DFT results

| Compound | Symmetry | System | Method | Remark | Result | measured |
|---|---|---|---|---|---|---|
| CoFeNiO4 | Imma, no. 74 | Zn dopant on a Ni site, 1 in 4 | GGA-PBEsol | doubtful | unit-cell edge length a 5.696 Å; unit-cell edge length b 5.726 Å; c-axis length 8.167 Å; mean dopant–neighbour distance over the 6 closest atoms 2.050 Å; relative variation of the volume per atom 1.102 % | - |
| CaPd2Au4 | I4/mmm, no. 139 | Ga dopant on an Au site, 1 in 16 | r²SCAN | - | unit-cell edge length a 6.919 Å; c-axis length 5.391 Å; mean dopant–neighbour distance over the 9 closest atoms 2.777 Å; relative variation of the volume per atom -0.490 % | - |
| Sr2CN2ClBr | Cm, no. 8 | S dopant on a Cl site, 1 in 6 | HSE | - | unit-cell edge length a 9.766 Å; unit-cell edge length b 4.307 Å; c-axis length 7.551 Å; mean dopant–neighbour distance over the 14 closest atoms 3.460 Å; relative variation of the volume per atom 0.705 % | - |
| 3R-MoS2 | R3m | Rh substituting for Mo, 1 in 16 | r²SCAN+D3(BJ) | - | unit-cell edge length a 3.184 Å; c-axis length 18.36 Å; mean dopant–neighbour distance over the 6 closest atoms 2.383 Å; relative variation of the volume per atom 0.337 % | - |
| Y4FeGe8 | Pmm2, no. 25 | - | r²SCAN | - | unit-cell edge length a 3.951 Å; unit-cell edge length b 4.111 Å; c-axis length 16.45 Å | - |
| Ca2IrSi | R3m, no. 160 | - | r²SCAN | - | unit-cell edge length a 4.102 Å; c-axis length 23.00 Å | - |
| Sr3LaPt8 | Cm, no. 8 | - | r²SCAN | - | unit-cell edge length a 9.586 Å; unit-cell edge length b 5.535 Å; c-axis length 9.563 Å | - |
| FeCo4 | P-3m1, no. 164 | - | r²SCAN | - | unit-cell edge length a 2.481 Å; c-axis length 20.59 Å | - |
| MnAu5Cu | P4/mmm | - | r²SCAN | - | unit-cell edge length a 4.127 Å; c-axis length 7.045 Å | - |
| NaTl2BiI6 | R3 | - | HSE | - | unit-cell edge length a 8.528 Å; c-axis length 21.51 Å | - |
| IrPt2PdSi4 | Pm, no. 6 | - | r²SCAN | - | unit-cell edge length a 5.521 Å; unit-cell edge length b 3.564 Å; c-axis length 6.009 Å; β angle of the conventional unit cell 90.44 deg | - |
| TiTa2NbC4 | P4mm, no. 99 | Sc dopant on a Ta site (site 1 of 2), 1 in 8 | r²SCAN | - | unit-cell edge length a 3.146 Å; c-axis length 8.883 Å; mean dopant–neighbour distance over the 6 closest atoms 2.254 Å; relative variation of the volume per atom 0.473 % | - |
| Ag2ZnSiO4 | I-4, no. 82 | Sb dopant on a Si site, 1 in 4 | r²SCAN | - | unit-cell edge length a 5.044 Å; c-axis length 8.465 Å; mean dopant–neighbour distance over the 4 closest atoms 1.921 Å; relative variation of the volume per atom 4.016 % | - |
| Hg7ZnTe8 | Amm2 | Al substituting for Hg (site 2 of 4), 1 in 14 | r²SCAN | - | unit-cell edge length a 4.590 Å; unit-cell edge length b 18.42 Å; c-axis length 13.06 Å; mean dopant–neighbour distance over the 4 closest atoms 2.669 Å; relative variation of the volume per atom -0.114 % | - |
| rock-salt titanium carbide | Fm-3m, no. 225 | - | GGA-PBEsol | - | unit-cell edge length a 4.293 Å | a = 4.325 Å (fcc rocksalt, ceramic, X-ray diffraction) |
| V3Co5 | Cmmm, no. 65 | - | GGA-PBEsol | - | unit-cell edge length a 6.832 Å; unit-cell edge length b 7.215 Å; c-axis length 3.537 Å | - |